How well do first-principles methods describe C28H12F4I2N2 (P-1)?

Volume: calculated: r2SCAN+rVV10 11.65 Å³/atom | measured: 12.53 Å³/atom (293 K, diffraction)